## Er2CdS4 (No. 227)
r2SCAN results
average volume per atom: 24.8 A^3/atom
experiment: volume = 24.42 Å³/atom (diffraction)

## RbScS2 (No. 166)
r2SCAN results
average volume per atom: 24.4 A^3/atom
experiment: volume = 23.98 Å³/atom (293 K, diffraction)

## SrMg2Al2N4 (No. 8)
r2SCAN results
average volume per atom: 12.3 A^3/atom

## Ca2Bi2O2S3 (No. 12)
r2SCAN results
average volume per atom: 21.8 A^3/atom

## Cu3PS4 (No. 121)
r2SCAN results
average volume per atom: 17.2 A^3/atom
experiment: Cu3PS4 (Pmn21): volume = 17.52 Å³/atom (diffraction)

## Mg2GeSe4 (No. 62)
r2SCAN results
average volume per atom: 24.0 A^3/atom

## Ba2RhNbO6 (No. 225)
r2SCAN results
average volume per atom: 13.3 A^3/atom

## TlTaWO6 (Ima2)
r2SCAN results
average volume per atom: 15.7 A^3/atom

## Ba2MnUO6 (No. 225)
r²SCAN+U results
average volume per atom: 15.3 A^3/atom

## InCl3 (No. 12)
r²SCAN+rVV10 results
average volume per atom: 26.3 A^3/atom

## Mg2TeS (No. 156)
r²SCAN+rVV10 results
average volume per atom: 27.5 A^3/atom

## Ruddlesden-Popper Sr2HfO4
r2SCAN results
average volume per atom: 15.2 A^3/atom